Within PET-MAD-S 1.6+D3(BJ) (machine-learned potential), BaAl2Se4 [Cccm] is found to have a volume of 28.5 Å³ per atom.
SrCaZn2Cl8 [I-4] was studied in optB88-vdW, where its volume equals 24.5 Å³ per atom.
Within r²SCAN, Sc3TiGa2Co6 [Immm] (remark: doubtful: the cells may be in different spin or electronic states, so their differences needn't come from the stated change) is found to have a volume of 13.2 Å³ per atom.
As measured, MoIr (Pmma) has a volume of 14.64 Å³/atom (diffraction). Within r²SCAN+SOC, MoIr [P-6m2] is found to have a volume of 14.7 Å³ per atom.
Within PET-OMat-S+D3(BJ) (machine-learned potential), BeAlSiPN2 [Cc] is found to have a volume of 11.2 Å³ per atom.
AgCu2Al3 [P-3m1] was studied in PBEsol, where its volume equals 14.0 Å³ per atom.
ordered Cd0.5Hg0.25Zn0.25S0.25Te0.75 [Amm2] was studied in HISS, where its volume equals 30.6 Å³ per atom.
beta-InSe (+1% [11-20] uniaxial strain) was studied in rVV10, where its volume equals 31.0 Å³ per atom.
LiAg2NbSeS3 [Cm] was studied in optB88-vdW, where its volume equals 28.0 Å³ per atom.
Within r²SCAN, SrThBr6 [R-3] is found to have a volume of 38.0 Å³ per atom.
Within r²SCAN+SOC, Ba4P2O [Cmce] (-1% (001) biaxial strain) is found to have a volume of 31.6 Å³ per atom.
Within MS0, HfTaV2C4 [Cmmm] is found to have a volume of 10.4 Å³ per atom.
Ca2HgI4 [R-3m] was studied in optB86b-vdW, where its volume equals 40.5 Å³ per atom.
YRuZnSi2 [I-4m2] was studied in r²SCAN, where its volume equals 16.4 Å³ per atom.
Experiment gives unstrained Ag (P63/mmc) a volume of 18.04 Å³/atom (diffraction). 4H-Ag [P6_3/mmc] (-1% (0001) biaxial strain) was studied in optB88-vdW, where its volume equals 17.3 Å³ per atom.
Within HSE12, Ge7C [Amm2] (-0.8% biaxial strain in the (001) plane) is found to have a volume of 19.6 Å³ per atom.